Crystal	Symmetry	Case	Theory	Remark	Result	experimental value
Ti<sub>5</sub>Tl<sub>3</sub>	Cmmm	-	PET-OMat-S (machine-learned potential)	-	volume 19 Å³ per atom	-
Mg5Pd3	Cmmm	-	MACE-MPA-0 (machine-learned potential)	without LO-TO splitting	highest zone-center phonon 333 cm⁻¹	-
CaYSeS	P4mm	-	PBEsol	-	lattice constant a 3.989 Å; lattice constant c 11.26 Å; density 4.449 g/cm³; mean distance to the nearest neighbour 2.756 Å	-
Hf2Zr2TiS10	R3m	-	r²SCAN	-	volume 19 Å³ per atom	-
CoCu<sub>4</sub>In	F-43m	biaxial ε<sub>∥</sub> = -0.8%, (001) plane	SevenNet-0 (machine-learned potential)	-	energy relative to the unstrained cell 0.588 meV/atom; mean in-plane stress, positive in tension -0.881 GPa	-
NbNi<sub>5</sub>	F-43m	-	MACE-MPA-0 (machine-learned potential)	-	lowest optical phonon at the zone centre (negative if imaginary) 78.29 cm⁻¹	-
MgV4Co5	P4/mmm	-	PBEsol	-	magnetic moment 0.6 μB per atom	-
Cu<sub>6</sub>SnTeS<sub>8</sub>	F-43m	-	MACE-MPA-0 (machine-learned potential)	-	bulk modulus 35 GPa	-
TiMo<sub>3</sub>Se<sub>6</sub>Te<sub>2</sub>	Imm2	-	r²SCAN+D3(BJ)	-	lattice constant a 3.391 Å; lattice constant b 26.34 Å; lattice constant c 5.917 Å; density 6.691 g/cm³; mean distance to the nearest neighbour 2.562 Å; shortest distance from Ti to its first shell of neighbours 2.537 Å	-
Pt<sub>8</sub>Ge	I4/mmm	using the Ru<sub>8</sub>Ge cell parameters	r²SCAN	-	density of states within about 0.2 eV of the Fermi level 0.831 states/eV per atom	-
Ba2SrSb2	P-3m1	-	HSE06+SOC	-	calculated band gap 0.6 eV	-
Ga2Te5	I4/m	-	GW (G0W0@HSE06)	-	calculated smallest direct gap 1.954 eV	Ga2Te5 (I4/m): smallest direct gap 1.36 eV (film, optical absorption corrected for scattering)
RbUO3	Pm-3m	-	r²SCANh	-	magnetic moment 0.2 μB per atom	-
AuZn<sub>2</sub>Ge	P4/mmm	-	PET-OMAD-S (machine-learned potential)	-	volume 16 Å³ per atom	-
Pb<sub>4</sub>Te<sub>2</sub>SSe	Cm	-	HSE06	-	calculated band gap 1.3 eV	-
Mo<sub>2</sub>RhAl	P4/mmm	-	MACE-MPA-0 (machine-learned potential)	-	bulk modulus 234 GPa	-